Calculated properties

formula	symmetry	method	bulk modulus [GPa]	experiment
cohenite (Fe3C)	-	optB86b-vdW	219	bulk modulus = 159 GPa (polycrystal, 98% dense, 295 K, ultrasonic)
CsCl-type CsI	Pm-3m	r2SCAN+D4	13	bulk modulus = 12.9 GPa (CsCl structure, 298 K, from single-crystal elastic constants)
terbium iron garnet (Tb3Fe5O12)	-	PBEsol	163	-
Mn3 Sn1	P63/mmc	vdW-DF-cx	131	bulk modulus = 64.5 GPa (hexagonal kagome, antiferromagnetic, single crystal, 300 K, resonant ultrasound spectroscopy)